Simulation summary

Calculations on tetragonal Cs$_4$Te$_2$Cl$_3$ (No. 123) with r2SCAN+rVV10 yield a heat of formation of -1.78 eV atom⁻¹.

With a learned potential, at 300 K with vibrations, on a structure that the potential relaxed and DFT didn't, we obtain for monoclinic aluminum tantalate (No. 12) a MLIP atomic volume at room temperature with phonon contributions of 11.74 Å^3/atom. Measurements on it find a volume of 11.73 Å³/atom (diffraction).